compound & symmetry & case & lab value & functional & calculated bandgap [eV] \\
\hline
CaZnPb & P6$_3$mc & P = 0.5 GPa & - & DFT-HSE06 & 0.00 \\
A15 Ti$_3$Pd & - & - & - & HISS & 0.00 \\
Ga$_2$AlP$_2$Sb & Cm & - & - & DFT-HSE06 & 1.48 \\
YIn$_2$AlN$_4$ & Cmmm & keeping the ScIn$_2$AlN$_4$ lattice & - & rSCAN & 1.35 \\
Ba$_4$ZnAl & P4/mmm & - & - & DFT-r2SCAN & 0.00 \\
CaScPt$_2$Ga$_2$ & P$\bar{3}$m1 & - & - & SCAN+rVV10 & 0.00 \\
HfNb$_2$Te$_6$ & P$\bar{3}$1m & - & - & HSE06+D3(BJ) & 0.00 \\
TiZn$_2$Ga & P4/mmm & keeping the VZn$_2$Ga lattice & - & SCAN & 0.00 \\
P$_2$Te$_2$SeS & P$\bar{1}$ & - & - & HSE12 & 1.08 \\
Rh3P3I4Cl2 & Cm & - & - & HSE06+D3(BJ) & 1.07 \\
CsCl-type RhIn & - & (110) biaxial strain, ε = +1.6% & - & WC & 0.00 \\
VGe2 & I4/mmm & +5.4% shear strain between [001] and [110] & - & DFT-HSE06 & 0.00 \\
Sn6SiC & P3m1 & +1.5% biaxial strain in the (0001) plane, other dimensions held & - & DFT-HSE06 & 0.00 \\
LiTl$_4$Br$_3$I$_2$ & C2/m & - & - & rev-vdW-DF2 & 2.26 \\
NaYS2 & R-3m & - & NaYS2 (R-3m): optical gap = 4.01 eV (at room temperature, from photoluminescence excitation spectra, on an Eu-doped single crystal) & PBE0-1/3 & 4.58 \\
Mo$_6$IrAl & Pm$\bar{3}$ & - & - & DFT-HSE06 & 0.00 \\